{"formula": "ZrHgSe2", "sg": "R-3m", "xc": "DFT (PBEsol)", "volume [Å³/atom]": 25}
{"formula": "Au2In2B", "sg": "Immm", "case": "on the lattice of Ir2In2B", "xc": "r2SCAN+SOC", "density of states within about 0.2 eV of the Fermi level [states/eV per atom]": 0.346}
{"formula": "PdSiS3", "sg": "C2/m", "case": "-0.75% [010] uniaxial strain", "xc": "HSE06 hybrid DFT", "calculated band gap [eV]": 2.3}
{"formula": "AlBN2", "sg": "P-4m2", "case": "-3% [100] uniaxial strain", "xc": "DFT (PBEsol)", "energy relative to the unstrained cell [meV/atom]": 12.77, "uniaxial stress, positive in tension [GPa]": -17.35}
{"formula": "Ti4Al3", "sg": "P6/mmm", "xc": "EAM (force field)", "remark": "doubtful: it relaxed to a cell whose proportions differ from the given one's by over 8%", "lowest optical phonon at the zone centre (negative if imaginary) [cm⁻¹]": 141.6}
{"formula": "Zr2PtH2", "sg": "I4/mmm", "xc": "vdW-DF2", "density of states within about 0.2 eV of the Fermi level [states/eV per atom]": 0.776, "shear modulus (Hill average) [GPa]": 28.77, "Young's modulus (Hill average) [GPa]": 80.32, "elastic constant C11 [GPa]": 155.4, "elastic constant C12 [GPa]": 104.5, "elastic constant C13 [GPa]": 116.9}
{"formula": "K2AsF5", "sg": "I4mm", "xc": "SCAN+rVV10", "remark": "doubtful", "hole mass (harmonic mean over directions) [m_e]": 5.504}
{"formula": "orthorhombic potassium niobate", "case": "-1.6% biaxial strain parallel to (010)", "xc": "r2SCAN meta-GGA", "remark": "without LO-TO splitting", "top optical phonon [cm-1]": 601, "measured": "unstrained KNbO3 (orthorhombic perovskite, Amm2): highest zone-centre phonon = 602 cm⁻¹ (ceramic, 300 K, Raman scattering)"}